Compound  Space group  Case  Method  Remark  Result  experimental value
CdMnSSe  No. 156  spins alternating (10-10) planes  vdW-DF-C09  doubtful: it includes the strain energy of another functional's geometry  ΔE vs. FM start -149.5 meV per Mn atom  -
HfSiO4 (hafnium(IV) silicate)  No. 65  -  PW91  -  volume 10.5 Å^3/atom  HfSiO4 (I41/amd): volume 10.73 Å³/atom (diffraction)
CuSSeV  No. 25  -  AM05  -  calculated band gap 0.00 eV  -
Ba3Nb2O9Pb  No. 194  +1% biaxial strain in the (0001) plane  r2SCAN meta-GGA  -  calculated Eg^dir 3.194 eV  -